{"formula": "Na2Bi2Te3Se", "sg": "Imm2", "xc": "MACE-MPA-0 (machine-learned potential)", "volume [Å³/atom]": 31.7}
{"formula": "LiTaO3", "sg": "R-3c", "case": "+2% uniaxial strain along [0001]", "xc": "PBEsol", "volume [Å³/atom]": 10.7, "measured": "unstrained LiTaO3 (R3c): volume 10.57 Å³/atom (293 K, diffraction)"}
{"formula": "BiSb3Te6", "sg": "R3m", "case": "-2.4% [1-100] uniaxial strain", "xc": "PET-OMat-S+D3(BJ) (machine-learned potential)", "volume [Å³/atom]": 32.2}
{"formula": "HfCoNiSi2", "sg": "Cmme", "xc": "MACE-MPA-0 (machine-learned potential)", "volume [Å³/atom]": 13.6}
{"formula": "Fe3CoPt4", "sg": "C2/m", "xc": "PBE", "volume [Å³/atom]": 13.9}
{"formula": "CrTaN2", "sg": "R-3m", "xc": "PBEsol", "volume [Å³/atom]": 9.4}
{"formula": "TiReS2Se2", "sg": "P-6m2", "case": "at p = 6 GPa", "xc": "PBE+D3(BJ)", "volume [Å³/atom]": 17.4}
{"formula": "quartz (SiO2)", "sg": "P3221", "case": "+1% (0001) biaxial strain", "xc": "LAK", "volume [Å³/atom]": 12.7, "measured": "unstrained SiO2 (P3121): volume 12.62 Å³/atom (diffraction)"}
{"formula": "CoSi2", "sg": "P-3m1", "case": "at 4 GPa", "xc": "PBEsol", "volume [Å³/atom]": 11.7, "measured": "CoSi2 (Fm-3m) at ambient pressure: volume 12.87 Å³/atom (diffraction)"}
{"formula": "VNbCB", "sg": "R3m", "case": "+1% [0001] uniaxial strain", "xc": "PBE", "volume [Å³/atom]": 10.7}
{"formula": "tetragonal BaTiO3", "sg": "P4mm", "case": "-1% biaxial strain in the (001) plane", "xc": "r2SCAN", "volume [Å³/atom]": 13.0, "measured": "unstrained BaTiO3 (P4mm): volume 12.86 Å³/atom (diffraction)"}
{"formula": "Ca3Pb", "sg": "Pm-3m", "case": "+1% (110) biaxial strain", "xc": "PBEsol", "volume [Å³/atom]": 31.7}
{"formula": "SbB6N7", "sg": "Fmm2", "xc": "r²SCAN+D3(BJ)", "volume [Å³/atom]": 10.1}
{"formula": "Rb2Ge2H5Br", "sg": "P4/mmm", "xc": "PET-MAD-S 1.6 (machine-learned potential)", "volume [Å³/atom]": 18.4}
{"formula": "CoNiGeSi", "sg": "Pmc21", "xc": "PET-OMat-S (machine-learned potential)", "volume [Å³/atom]": 12.7}
{"formula": "MgGePAs", "sg": "R3m", "xc": "PET-MAD-S 1.6 (machine-learned potential)", "volume [Å³/atom]": 23.9}
{"formula": "rock-salt SnS", "xc": "r2SCAN", "volume [Å³/atom]": 24.5, "measured": "volume 24.39 Å³/atom (diffraction)"}
{"formula": "ordered Bi2Se0.5Te2.5", "sg": "Cm", "case": "at p = 4 GPa", "xc": "r²SCAN+D3(BJ)", "volume [Å³/atom]": 30.0}
{"formula": "Pt2Pd2GeSi3", "sg": "Pm", "xc": "PBEsol", "volume [Å³/atom]": 15.0}
{"formula": "O'3-NaMnO2", "xc": "PET-OMat-S (machine-learned potential)", "volume [Å³/atom]": 11.3, "measured": "volume 10.70 Å³/atom (diffraction)"}
{"formula": "BaPbSn2O6", "sg": "Amm2", "case": "+1.6% (001) biaxial strain", "xc": "vdW-DF-C09", "volume [Å³/atom]": 14.6}
{"formula": "Y2Pt2SiTe", "sg": "R3m", "xc": "PBEsol", "volume [Å³/atom]": 22.2}
{"formula": "ordered Si0.5Ge0.5", "sg": "P3m1", "case": "at p = 1 GPa", "xc": "PBEsol", "volume [Å³/atom]": 21.2}
{"formula": "MgHfZr2", "sg": "Pmm2", "case": "at p = 6 GPa", "xc": "PBEsol", "volume [Å³/atom]": 20.5}